Calculated properties

Within r2SCAN meta-GGA, Nb4W2CoNi [R-3m] (remark: doubtful) is found to have a D(E) averaged from about 0.2 eV below to about 0.2 eV above EF of 0.842 states/eV per atom. Within rSCAN, MAX-phase Ta2GaC is found to have a D(E) averaged from about 0.2 eV below to about 0.2 eV above EF of 0.360 states/eV per atom. InPbSb [P63mc] ((0001) plane strained biaxially by +3%, remaining dimensions unchanged) was studied in r²SCAN+rVV10 (remark: doubtful), where its D(E) averaged from about 0.2 eV below to about 0.2 eV above EF equals 0.337 states/eV per atom. Within r2SCAN meta-GGA, Hf2NbS5Te [Cm] (-1.5% uniaxial strain along [100]) is found to have a D(E) averaged from about 0.2 eV below to about 0.2 eV above EF of 0.353 states/eV per atom. Within r2SCAN meta-GGA, Ru4Cu [Immm] (+2.4% biaxial strain in the (001) plane, other dimensions held) is found to have a D(E) averaged from about 0.2 eV below to about 0.2 eV above EF of 1.084 states/eV per atom, a strain energy of 30.89 meV/atom and a direction-averaged in-plane stress σip (positive for tension) of 14.66 GPa. BaMgAu [P-62m] was studied in DFT (PBEsol) (remark: doubtful: the cells may differ in a second way, such as a distortion that only some of them made, so their differences needn't come from the stated change), where its D(E) averaged from about 0.2 eV below to about 0.2 eV above EF equals 0.759 states/eV per atom. Within rev-vdW-DF2, HfSnSe4 [C2/m] (remark: doubtful) is found to have a D(E) averaged from about 0.2 eV below to about 0.2 eV above EF of 0.331 states/eV per atom. Within PBEsol+D3, Ba2AuCuAs2 [P-6m2] (at 6 GPa) is found to have a D(E) averaged from about 0.2 eV below to about 0.2 eV above EF of 0.122 states/eV per atom. Within HSE06 hybrid DFT, W2AuAl [I4/mmm] is found to have a D(E) averaged from about 0.2 eV below to about 0.2 eV above EF of 0.361 states/eV per atom and a Fermi velocity averaged over the Fermi surface of 6.743 10⁵ m/s. CaLiGa3 [I-4m2] (uniaxial [100] strain of -3%) was studied in HSE06 hybrid DFT, where its D(E) averaged from about 0.2 eV below to about 0.2 eV above EF equals 0.304 states/eV per atom, its strain energy equals 2.225 meV/atom and its stress along the uniaxial loading direction (positive for tension) equals -1.097 GPa. Within HSE06 hybrid DFT, Mn2CrTiS6 [R3] (remark: not the ground state) is found to have a D(E) averaged from about 0.2 eV below to about 0.2 eV above EF of 0.213 states/eV per atom, a spin polarization near EF of 100 % and a highest spin moment of any atom of 4.274 μB. Hf5Pt3 [P4/mmm] was studied in DFT (PBEsol), where its D(E) averaged from about 0.2 eV below to about 0.2 eV above EF equals 0.664 states/eV per atom. Within DFT-LDA, PdNb2Se6 [C2/m] is found to have a D(E) averaged from about 0.2 eV below to about 0.2 eV above EF of 0.205 states/eV per atom. Ni2PtCu4Al3 [P3m1] was studied in r2SCAN meta-GGA, where its D(E) averaged from about 0.2 eV below to about 0.2 eV above EF equals 0.381 states/eV per atom. Ag2NiAu [P4/mmm] (at a pressure of 1.5 GPa) was studied in DFT (PBEsol) (remark: doubtful: the average over energy may be far from the value at the Fermi level itself, and can even change the other way), where its D(E) averaged from about 0.2 eV below to about 0.2 eV above EF equals 0.624 states/eV per atom. V2Re7 [P-3m1] (-1.6% biaxial strain in the (0001) plane) was studied in r²SCAN+SOC, where its D(E) averaged from about 0.2 eV below to about 0.2 eV above EF equals 0.722 states/eV per atom, its strain energy equals 15.14 meV/atom and its direction-averaged in-plane stress σip (positive for tension) equals -10.58 GPa. Within DFT (PBEsol), CoGaGe [P4/nmm] (-2.4% biaxial strain in the (001) plane) is found to have a D(E) averaged from about 0.2 eV below to about 0.2 eV above EF of 0.467 states/eV per atom, a spin polarization near EF of 21.63 %, a highest spin moment of any atom of 0.384 μB, a magnetocrystalline anisotropy energy (positive for an easy axis) of 0.013 meV/atom, a magnetocrystalline anisotropy energy per unit volume (positive values favor an easy axis) of 0.151 MJ/m³ and a μ_orb of the most magnetic element of 0.021 μB. Within r2SCAN meta-GGA, V6CuTeSe [P-6] is found to have a D(E) averaged from about 0.2 eV below to about 0.2 eV above EF of 0.871 states/eV per atom. Within HISS, MoRu3Ni2 [Amm2] (remark: doubtful: the k-mesh, or the interpolation on it, may be too coarse) is found to have a D(E) averaged from about 0.2 eV below to about 0.2 eV above EF of 0.655 states/eV per atom. Within rev-vdW-DF2, ZrTiSe2Te2 [P3m1] (at a pressure of 1.5 GPa) is found to have a D(E) averaged from about 0.2 eV below to about 0.2 eV above EF of 0.377 states/eV per atom. Within AM05, ZrMnGe [P-62m] (spins up-up-down) is found to have a D(E) averaged from about 0.2 eV below to about 0.2 eV above EF of 1.024 states/eV per atom, a spin polarization near EF of -6.00 %, a highest spin moment of any atom of 2.251 μB and a ΔE vs. the calculation with initially parallel spins of 45.19 meV per Mn atom. BaLaPt [P4/nmm] (in the unit cell of BaCaPt) was studied in DFT (PBEsol) (remark: doubtful), where its D(E) averaged from about 0.2 eV below to about 0.2 eV above EF equals 1.072 states/eV per atom. When unstrained Fe2B (I4/mcm) is measured, the magnetic anisotropy constant is 0.43 MJ/m³ (magnitude only). When unstrained Fe2B (tetragonal CuAl2-type, I4/mcm) is measured, the ordered moment is 1.9 μB (for Fe). Fe2B [I4/mcm] (under biaxial strain of -1.2% in the (001) plane) was studied in DFT (PBEsol), where its D(E) averaged from about 0.2 eV below to about 0.2 eV above EF equals 0.842 states/eV per atom, its spin polarization near EF equals -11.11 %, its highest spin moment of any atom equals 1.633 μB, its magnetocrystalline anisotropy energy (positive for an easy axis) equals 0.062 meV/atom, its magnetocrystalline anisotropy energy per unit volume (positive values favor an easy axis) equals 1.169 MJ/m³ and its μ_orb of the most magnetic element equals 0.037 μB. Within r2SCAN meta-GGA, ZrW2C2 [Immm] is found to have a D(E) averaged from about 0.2 eV below to about 0.2 eV above EF of 0.454 states/eV per atom.